DFT results

## RuRe4 [I4/mmm], at 3 GPa
DFT (PBEsol) results
calculated band-gap energy: 0.00 eV

## MgZn3O4 [Pm], at 8 GPa
WC results
calculated band-gap energy: 1.28 eV
expt.: MgZn3O4 (alloy, P63mc): band gap = 3.83 eV (film, optical absorption)

## Li2HfWO6 [R3], -1.5% uniaxial strain along [0001]
DFT (PBE) results
calculated band-gap energy: 3.11 eV

## Li2Na3Ag3Se4 [Cm]
HSE06@PBE results
calculated band-gap energy: 1.08 eV

## MnFeCo3Ni3 [R-3m], -1.5% biaxial strain in the (0001) plane
DFT (PBEsol) results
calculated band-gap energy: 0.00 eV

## Co3NiC2 [Pm], (001) plane strained biaxially by +2.4%, remaining dimensions unchanged
SCAN results
calculated band-gap energy: 0.00 eV

## InNbS2Se2 [Pm], under uniaxial strain of +1.5% in the [001] direction, other dimensions fixed
rev-vdW-DF2 results
calculated band-gap energy: 0.00 eV

## BO2N, sheet, +1% uniaxial strain in its plane, at right angles to a shortest lattice vector, other dimensions held
DFT-LDA results
calculated band-gap energy: 0.31 eV

## HfPtS4 [P2/m], (100) biaxial strain, ε = +0.8%
GLLB-SC results
calculated band-gap energy: 1.05 eV

## Tl3TaSe4 [I-43m]
HSE06 hybrid DFT results
calculated band-gap energy: 2.96 eV

## wurtzite ZnS [P63mc]
HSE06@PBE results
calculated band-gap energy: 3.46 eV
expt.: band gap = 3.91 eV (2H, 2 K, gap at Gamma)

## TiS2 [P-3m1], lattice parameters set to SnS2 values
DFT-LDA results
calculated band-gap energy: 0.17 eV
expt.: unstrained TiS2 (C6 (CdI2 type), P-3m1): optical gap = 0.7 eV (298 K, near-stoichiometric, slightly Ti-rich)